Formula & Space group & Case & Theory & Result & measured \\
\hline
Au4InGaAl2S8 & Amm2, No. 38 & - & mBJ & absorption edge at α = 10 μm⁻¹ 2.956 eV; reflectance at 589 nm 21.67 %; RI at 589 nm 2.730; optical extinction coefficient at a wavelength of 589 nm 0.166; RI at 193 nm 2.402; optical extinction coefficient at a wavelength of 193 nm 1.567 & - \\
Be8CoIrAl2 & P-4m2, No. 115 & at a pressure of 6 GPa & TASK & absorption edge at α = 10 μm⁻¹ 1.214 eV; reflectance at 589 nm 44.75 %; RI at 589 nm 4.553; optical extinction coefficient at a wavelength of 589 nm 1.458; RI at 193 nm 2.279; optical extinction coefficient at a wavelength of 193 nm 2.540 & - \\
AgGaO2 & Pna21 & +1% biaxial strain in the (100) plane, other dimensions held & DFT (r2SCAN) & absorption edge at α = 10 μm⁻¹ 3.198 eV; reflectance at 589 nm 13.13 %; RI at 589 nm 2.098; optical extinction coefficient at a wavelength of 589 nm 0.251; RI at 193 nm 1.919; optical extinction coefficient at a wavelength of 193 nm 0.701 & - \\
LiO2I & C2/c, No. 15 & - & HSEsol & absorption edge at α = 10 μm⁻¹ 2.631 eV; reflectance at 589 nm 25.96 %; RI at 589 nm 3.074; optical extinction coefficient at a wavelength of 589 nm 0.091; RI at 193 nm 1.712; optical extinction coefficient at a wavelength of 193 nm 1.428 & - \\
V2MoS2Se4 & P3m1 & - & r2SCAN+rVV10 & absorption edge at α = 10 μm⁻¹ 1.208 eV; reflectance at 589 nm 36.76 %; RI at 589 nm 3.736; optical extinction coefficient at a wavelength of 589 nm 1.096; RI at 193 nm 1.339; optical extinction coefficient at a wavelength of 193 nm 1.879 & - \\
AgZn2GaO4 & Aem2 & - & DFT (r2SCAN) & absorption edge at α = 10 μm⁻¹ 2.809 eV; reflectance at 589 nm 13.18 %; RI at 589 nm 2.074; optical extinction coefficient at a wavelength of 589 nm 0.325; RI at 193 nm 2.034; optical extinction coefficient at a wavelength of 193 nm 0.564 & - \\
As2TeO6 & Cmce, No. 64 & - & revM11 & absorption edge at α = 10 μm⁻¹ 7.578 eV; reflectance at 589 nm 7.951 %; RI at 589 nm 1.786; optical extinction coefficient at a wavelength of 589 nm 0.000; RI at 193 nm 1.977; optical extinction coefficient at a wavelength of 193 nm 0.000 & - \\
SrCa3Po4 & Pm-3m, No. 221 & +1.5% equibiaxial strain in (110) & DFT (r2SCAN) & absorption edge at α = 10 μm⁻¹ 2.838 eV; reflectance at 589 nm 24.41 %; RI at 589 nm 2.953; optical extinction coefficient at a wavelength of 589 nm 0.005; RI at 193 nm 1.246; optical extinction coefficient at a wavelength of 193 nm 2.342 & - \\
Cd5S4Se & I4/m, No. 87 & - & DFT (r2SCAN) & absorption edge at α = 10 μm⁻¹ 2.764 eV; reflectance at 589 nm 28.00 %; RI at 589 nm 3.247; optical extinction coefficient at a wavelength of 589 nm 0.027; RI at 193 nm 1.561; optical extinction coefficient at a wavelength of 193 nm 1.853 & - \\
CaMg3Ge8O20 & Pm, No. 6 & - & DFT (PBEsol) & absorption edge at α = 10 μm⁻¹ 4.411 eV; reflectance at 589 nm 11.80 %; RI at 589 nm 2.046; optical extinction coefficient at a wavelength of 589 nm 0.000; RI at 193 nm 2.220; optical extinction coefficient at a wavelength of 193 nm 0.556 & - \\
MgMoO4 & P4/nbm, No. 125 & - & DFT (PBEsol) & absorption edge at α = 10 μm⁻¹ 3.061 eV; reflectance at 589 nm 21.74 %; RI at 589 nm 2.747; optical extinction coefficient at a wavelength of 589 nm 0.000; RI at 193 nm 2.475; optical extinction coefficient at a wavelength of 193 nm 1.146 & MgMoO4 (C2/m): refractive index 1.83 (powder, at 589 nm, middle principal value, grain immersion in white light) \\
Cs3H2F & I4/mmm, No. 139 & - & DFT (LDA) & absorption edge at α = 10 μm⁻¹ 3.027 eV; reflectance at 589 nm 10.64 %; RI at 589 nm 1.968; optical extinction coefficient at a wavelength of 589 nm 0.001; RI at 193 nm 1.387; optical extinction coefficient at a wavelength of 193 nm 0.603 & - \\
ZnIn2SnO6 & R3, No. 146 & - & TASK & absorption edge at α = 10 μm⁻¹ 4.434 eV; reflectance at 589 nm 9.719 %; RI at 589 nm 1.906; optical extinction coefficient at a wavelength of 589 nm 0.000; RI at 193 nm 2.082; optical extinction coefficient at a wavelength of 193 nm 0.407 & - \\
C5N4 & R3c, No. 161 & +1% equibiaxial strain in (11-20) & HSE12 & absorption edge at α = 10 μm⁻¹ 8.414 eV; reflectance at 589 nm 5.819 %; RI at 589 nm 1.636; optical extinction coefficient at a wavelength of 589 nm 0.000; RI at 193 nm 1.866; optical extinction coefficient at a wavelength of 193 nm 0.000 & - \\
SrCa4MgSe6 & C2/m, No. 12 & - & DSH & absorption edge at α = 10 μm⁻¹ 4.633 eV; reflectance at 589 nm 14.86 %; RI at 589 nm 2.255; optical extinction coefficient at a wavelength of 589 nm 0.000; RI at 193 nm 2.741; optical extinction coefficient at a wavelength of 193 nm 1.309 & - \\
Pb2SnZnSe4 & Pm, No. 6 & in the Pb2SnZnS4 lattice & r2SCANh & absorption edge at α = 10 μm⁻¹ 2.402 eV; reflectance at 589 nm 32.75 %; RI at 589 nm 3.657; optical extinction coefficient at a wavelength of 589 nm 0.248; RI at 193 nm 1.491; optical extinction coefficient at a wavelength of 193 nm 2.225 & - \\
Zn5HgS6 & P1 & - & hybrid DFT (HSE06) & absorption edge at α = 10 μm⁻¹ 3.427 eV; reflectance at 589 nm 22.65 %; RI at 589 nm 2.817; optical extinction coefficient at a wavelength of 589 nm 0.000; RI at 193 nm 2.590; optical extinction coefficient at a wavelength of 193 nm 2.018 & - \\
SbOCl & P4/nmm, No. 129 & - & mTASK & absorption edge at α = 10 μm⁻¹ 4.639 eV; reflectance at 589 nm 15.87 %; RI at 589 nm 2.325; optical extinction coefficient at a wavelength of 589 nm 0.000; RI at 193 nm 2.679; optical extinction coefficient at a wavelength of 193 nm 1.415 & - \\
CaMoO4 & P4/nbm, No. 125 & - & MS-PBEl & absorption edge at α = 10 μm⁻¹ 3.991 eV; reflectance at 589 nm 15.56 %; RI at 589 nm 2.303; optical extinction coefficient at a wavelength of 589 nm 0.000; RI at 193 nm 2.227; optical extinction coefficient at a wavelength of 193 nm 0.663 & CaMoO4 (powellite, tetragonal, I41/a): refractive index 1.974 (at 589 nm) \\
KNaLiAu3P2 & R3m & - & DFT (PBEsol) & absorption edge at α = 10 μm⁻¹ 0.821 eV; RI at 589 nm 3.019; RI at 193 nm 1.288; optical extinction coefficient at a wavelength of 193 nm 1.388 & - \\
BaAs3 & P21/c & on the lattice of BaP3 & hybrid DFT (HSE06) & absorption edge at α = 10 μm⁻¹ 1.869 eV; reflectance at 589 nm 40.54 %; RI at 589 nm 4.308; optical extinction coefficient at a wavelength of 589 nm 0.897; RI at 193 nm 2.045; optical extinction coefficient at a wavelength of 193 nm 2.517 & - \\
alpha-PbO2-type SnO2 & - & +1.2% uniaxial deformation along [001] & hybrid DFT (HSE06) & absorption edge at α = 10 μm⁻¹ 5.094 eV; reflectance at 589 nm 9.822 %; RI at 589 nm 1.913; optical extinction coefficient at a wavelength of 589 nm 0.000; RI at 193 nm 2.147; optical extinction coefficient at a wavelength of 193 nm 0.316 & unstrained SnO2 (rutile, P42/mnm): refractive index 2 (approximate) \\
calcite-type GaBO3 & - & - & DFT (PBEsol) & absorption edge at α = 10 μm⁻¹ 5.935 eV; reflectance at 589 nm 10.57 %; RI at 589 nm 1.963; optical extinction coefficient at a wavelength of 589 nm 0.000; RI at 193 nm 2.622; optical extinction coefficient at a wavelength of 193 nm 0.358 & - \\
LaF3 & P6_3/mmc, No. 194 & +1% uniaxial deformation along [0001] & DFT (PBEsol) & absorption edge at α = 10 μm⁻¹ 6.600 eV; reflectance at 589 nm 7.502 %; RI at 589 nm 1.754; optical extinction coefficient at a wavelength of 589 nm 0.000; RI at 193 nm 2.213; optical extinction coefficient at a wavelength of 193 nm 0.021 & unstrained LaF3 (P-3c1): refractive index 1.602 (at 546 nm) \\